crystal & symmetry & case & method & result & measured \\
\hline
α-IrSn$_{4}$ & - & (01-12)-oriented surface & DFT (r2SCAN) & E$_{vac}$ − E$_{F}$ 4.33 eV & - \\
rhombohedral Mg-Rh-Ir-Cu compound Mg$_{14}$Rh$_{6}$IrCu$_{21}$ & R-3, No. 148 & (0001)-oriented surface & DFT (r2SCAN) & non-dissociative CH$_{4}$ adsorption energy with the r2SCAN functional -0.11 eV & - \\
trigonal Na-Rh-Ga compound NaRh$_{3}$Ga$_{2}$ & P-3m1, No. 164 & - & DFT (r2SCAN) & rigidity modulus 73 GPa; Young's modulus (Y) 189 GPa & - \\
orthorhombic ZnGaSbTe & Pmm2, No. 25 & NM calculation & r2SCAN+rVV10 & density ρ 5.64 g/cm3; cohesive energy 2.86 eV/atom & - \\
triclinic lithium molybdenum sulfide Li$_{2}$Mo$_{3}$S$_{4}$ & P1, No. 1 & - & r2SCANh & formation energy -1.11 eV/atom & - \\
Cd2InSbO6 & R3 & - & DFT (r2SCAN) & net magnetization 0.00 μ_B/atom & - \\
tetragonal copper zinc aluminum sulfide CuZn$_{2}$AlS$_{4}$ & I-42m, No. 121 & - & DFT (r2SCAN) & density ρ 3.83 g/cm3; ΔE vs. competing phases 1 meV atom⁻¹; cohesive energy 3.76 eV/atom & - \\
monoclinic scandium hafnium nitride Sc$_{4}$Hf$_{7}$N$_{12}$ & C2/m, No. 12 & - & DFT (r2SCAN) & computed bandgap energy 0.00 eV & - \\
cubic thallium protactinium oxide TlPaO$_{3}$ & Pm-3m, No. 221 & - & DFT (r2SCAN) & density ρ 9.57 g/cm3; ΔE vs. competing phases -44 meV atom⁻¹; cohesive energy 6.34 eV/atom & - \\
FeNiSi & Pnma & no spin & DFT (r2SCAN) & density ρ 7.52 g/cm3; cohesive energy 4.83 eV/atom; density of states at the Fermi level 0.836 per eV per atom & - \\
rhombohedral bismuth zinc oxide BiZnO$_{3}$ & R3, No. 146 & - & hybrid DFT (HSE06) & atomic volume 12.8 Å3/atom & - \\
Cs4Li3TaAs4 & I-42m & (001) surface & r2SCAN+rVV10 & IE (semilocal DFT) 1.35 eV; depth of the conduction band minimum below the vacuum level in semilocal DFT -0.08 eV & - \\
Sr4La2Bi2Mg3NiTa2Sb2O24 & P-1 & - & r2SCANh & atomic volume 12.6 Å3/atom & - \\
orthorhombic scandium vanadium oxide ScVO$_{3}$ & Ibca, No. 73 & - & DFT (r2SCAN) & computed bandgap energy 0.44 eV & - \\
orthorhombic cuprous iodide (CuI) & Cmcm, No. 63 & - & optB86b-vdW & atomic volume 28.5 Å3/atom & CuI (F-43m): volume 27.74 Å³/atom (diffraction) \\
KLiCuPO4 & P21212 & - & hybrid DFT (HSE06) & computed bandgap energy 4.20 eV & - \\
calcite-type gallium orthoborate & - & neutral Ga vacancy (VGa) & DFT (r2SCAN) & change in net magnetic moment per vacancy 3 Bohr magnetons & - \\
tetragonal Cu$_{4}$Si$_{5}$O$_{12}$ & P-42$_{1}$c, No. 114 & NM calculation & hybrid DFT (HSE06) & computed E$_{g}$^dir 3.66 eV; density ρ 2.81 g/cm3 & - \\
trigonal EuIn$_{17}$SbSe$_{8}$S$_{9}$ & P3m1, No. 156 & - & r2SCAN+rVV10 & computed bandgap energy 0.19 eV & - \\
monoclinic titanium pyroarsenate (TiAs$_{2}$O$_{7}$) & C2/c, No. 15 & - & DFT (r2SCAN) & formation energy -1.89 eV/atom & - \\
orthorhombic magnesium tetraboride (MgB$_{4}$) & Pnma, No. 62 & - & r2SCAN's harmonic phonons & band gap shift due to zero-point motion in a fixed cell, with phonons from r2SCAN -88 meV; vibrational correction to E$_{g}$ at room temperature and fixed lattice constants from r2SCAN lattice dynamics -114 meV & - \\
trigonal hafnium gold boride Hf$_{5}$Au$_{2}$B$_{8}$ & P-3m1, No. 164 & - & DFT-PBEsol & computed bandgap energy 0.00 eV & - \\
tetragonal hafnium zirconium oxide Hf$_{2}$ZrO$_{6}$ & P4$_{2}$/mnm, No. 136 & - & DFT (r2SCAN) & rigidity modulus 105 GPa; Young's modulus (Y) 273 GPa & - \\
orthorhombic Ba$_{3}$Hg(PF$_{6}$)$_{8}$ & Amm2, No. 38 & (011)-oriented surface & DFT (r2SCAN) & surface energy σ 0.12 J/m² & - \\
triclinic Bi$_{16}$O$_{7}$SF$_{32}$ & P1, No. 1 & (010)-oriented surface & r2SCAN+rVV10 & surface energy σ 0.46 J/m² & - \\
triclinic Ir$_{23}$Ge$_{3}$O$_{3}$ & P-1, No. 2 & (001)-oriented surface, slab: large & DFT (r2SCAN) & r²SCAN ΔE$_{ads}$(H) -0.80 eV; r²SCAN adsorption energy of OOH 3.96 eV; ΔE(H*) − ΔE(OOH*) computed with r2SCAN -4.76 eV & - \\
tetragonal tantalum rhenium carbide Ta$_{2}$ReC$_{2}$ & I4/mmm, No. 139 & - & DFT-PBEsol & atomic volume 11.8 Å3/atom & - \\
rhombohedral titanium tungsten carbide TiWC$_{2}$ & R-3m, No. 166 & - & DFT (r2SCAN) & atomic volume 10.1 Å3/atom & - \\
tetragonal Re-Co compound ReCo$_{8}$ & I4/mmm, No. 139 & - & DFT (r2SCAN) & formation energy 0.14 eV/atom & - \\
triclinic molybdenum selenide Mo$_{24}$Se$_{31}$ & P-1, No. 2 & - & DFT (r2SCAN) & formation energy -0.59 eV/atom & - \\
tetragonal Hf-Co-Au-Zn compound HfCoAuZn & I-4m2, No. 119 & (112)-oriented surface & DFT (r2SCAN) & surface energy σ 1.74 J/m² & - \\
CaSc8In22TcS48 & R3 & - & hybrid DFT (HSE06) & computed bandgap energy 1.97 eV & - \\